We ran DFT-PBE on YCo4B (P6/mmm, #191) and found that its largest local magnetic moment (spin contribution) is 1.660 Bohr magnetons. Experiment gives it an ordered moment of 1.6 μB (for Co, the larger of two different cobalt moments). When In3GaAl2N6 (Cm, #8) (+2.4% biaxial strain in the (001) plane) is calculated with DFT (r2SCAN), the hole effective mass (harmonic mean over directions) is 0.449 mₑ.